First-principles data

1. ThFe2Be2 in Fmmm: r²SCAN calculated density 8.15 g/cm³, cohesion energy 4.46 eV per atom, density of states at the Fermi level 0.661 per eV per atom
2. Rb2Mn5Te6 in Cm: GGA-PBE maximum on-site magnetic moment 3.96 μ_B, magnetic polarization J 0.00 T, FM stabilisation energy against the most favourable competing order -380 meV per magnetic atom
3. MnFeSn4 in P4/m: r²SCAN maximum on-site magnetic moment 3.58 μ_B, magnetic polarization J 0.00 T, magnitude of the spin polarization at the Fermi level 0.0 %, FM stabilisation energy against the most favourable competing order -53 meV per magnetic atom
4. NiCrBr4 in Pc: r2SCAN+U+rVV10 (remark: the magnetic order is undecided) net magnetic moment μ 0.33 μB/atom
5. SrPa2O6 in C2/m: r²SCAN calculated density 8.67 g/cm³, E_hull (compound itself excluded from the hull) -123 meV per atom, cohesion energy 7.38 eV per atom
6. Hf2Nb2O9 in Ima2: r2SCAN+rVV10 calculated density 8.53 g/cm³, E_hull (compound itself excluded from the hull) 8 meV per atom, cohesion energy 7.40 eV per atom
7. LuAuSe2 in Pnma: r2SCAN+rVV10 formation energy -1.25 eV per atom
8. SBr4 in Fdd2: HSE computed electronic band gap 1.88 eV
9. CeMgF6 in Fm-3m: r²SCAN calculated density 3.24 g/cm³, E_hull (compound itself excluded from the hull) 40 meV per atom, cohesion energy 5.26 eV per atom
10. LuBiTe3 in R3m: HSE computed direct band gap 1.46 eV
11. NaMgPtH6 in F-43m: r²SCAN net magnetic moment μ 0.00 μB/atom
12. LiMgN in P3m1: HSE computed electronic band gap 3.29 eV [expt.: LiMgN (alloy, Fm-3m): band gap = 3.3 eV]
13. Li2Ni4TeO8 in I4/mmm: r2SCAN+U formation energy -1.45 eV per atom
14. NaBaP in P6_3/mmc: HSEsol formation energy -0.84 eV per atom
15. Sm5Mg4N7S4 in P4/mmm: r2SCAN+rVV10 volume 16.9 Å³ per atom
16. CaVO3 in P2_1/c: r2SCAN+U net magnetic moment μ 0.00 μB/atom
17. LaGdCuO4 in Cmcm: r²SCAN calculated density 7.39 g/cm³, E_hull (compound itself excluded from the hull) 11 meV per atom, cohesion energy 6.18 eV per atom
18. Tl2PtSe2 in Cmmm: r2SCAN+rVV10 calculated density 9.74 g/cm³, E_hull (compound itself excluded from the hull) 25 meV per atom, cohesion energy 3.67 eV per atom
19. elpasolite K2NaAlH6, species: H2: r²SCAN reaction energy for H2 evolution 1.11 eV per molecule, mass of H2 liberated in step 1 per unit mass of starting material 2.75 %
20. BaNiH3 in Pm-3m: r²SCAN net magnetic moment μ 0.04 μB/atom
21. Be18Al2SiC11 in P3m1: r²SCAN computed electronic band gap 0.86 eV
22. Mn7Fe2O10 in P2: r2SCAN+U volume 13.6 Å³ per atom
23. orthorhombic BeSiN2 in Pna2_1: r²SCAN high-frequency dielectric constant ε∞ (r2SCAN) 4.27
24. Y2ScH3Te3 in P-62m, gap: G0W0, wavelength: 480, thickness: 500: r2SCAN+rVV10 with independent particles and G0W0's gap variation of the optical absorption onset with polarisation 0.53 eV, abs. coeff. (480 nm) 6.64 per μm, theoretical maximum solar cell efficiency for a film 500 nm thick 17.9 %, IPA optical dielectric constant 9.47
25. NaTiF5 in P2_1/m: r2SCAN+rVV10 shear elastic modulus 19.9 GPa, Young's modulus (Y) 50 GPa
26. Sc2Mn3Co in C2/m: r²SCAN maximum on-site magnetic moment 3.31 μ_B, magnetic polarization J 0.30 T, magnitude of the spin polarization at the Fermi level 4 %, FM stabilisation energy against the most favourable competing order -106.1 meV per magnetic atom
27. KPrO2 in R-3m: r2SCAN+rVV10 volume 17.9 Å³ per atom [expt.: volume = 17.83 Å³/atom (diffraction)]
28. G-phase Mn6Ni16Ge7: r²SCAN maximum on-site magnetic moment 4.03 μ_B, magnetic polarization J 0.00 T, magnitude of the spin polarization at the Fermi level 0.0 %, FM stabilisation energy against the most favourable competing order -18 meV per magnetic atom
29. BaAu(CN)3 in P2_1/m: r²SCAN calculated density 4.60 g/cm³, E_hull (compound itself excluded from the hull) 226 meV per atom, cohesion energy 5.58 eV per atom
30. CaMgV2O4 in R-3m: r²SCAN formation energy -2.63 eV per atom
31. 9R-BaRuO3: r²SCAN maximum on-site magnetic moment 0.98 μ_B
32. CsCrI3 in P63/mmc: r²SCAN formation energy -1.10 eV per atom